Simulation summary

Calculations on ordered Ga0.25Al0.75N (P3m1) (uniaxial strain ε = +1.6% along [0001]) with PBEsol yield a lowest ω_opt(Γ) (< 0 if imaginary) of 128.7 cm⁻¹, an average high-frequency dielectric constant of 4.873, a long-wavelength refractive index n∞ averaged over polarisation directions of 2.207 and a linear birefringence (e-ray index minus o-ray index) of 0.055.
In experiments on CrSb (P63/mmc) at ambient pressure, the volume is 19.88 Å³/atom (diffraction). Calculations on NiAs-type CrSb (under 2.5 GPa) with LDA yield a volume of 18.1 Å^3/atom.